DFT results

| formula | symmetry | system | method | remark | result | measured |
|---|---|---|---|---|---|---|
| tetragonal Au2AgIn2Sn | P-4m2, #115 | -2.25% biaxial strain in the (001) plane, other dimensions held | GGA-PBEsol | without LO-TO splitting | highest phonon wavenumber at q = 0 (without LO–TO splitting) 170 cm-1 | - |
| trigonal AgAlS2 | P3m1, #156 | - | RPA@r2SCAN | - | ΔHf -0.97 eV/atom | - |
| orthorhombic ordered Zr0.25Ti0.75C | Pmmm, #47 | - | OFR2 | - | average volume per atom 10.8 Å³ per atom | - |
| fcc Pd | - | +1.6% biaxial strain in the (110) plane | GFN1-xTB (tight binding) | - | average volume per atom 16.0 Å³ per atom | unstrained Pd (Fm-3m): volume 14.75 Å³/atom (diffraction) |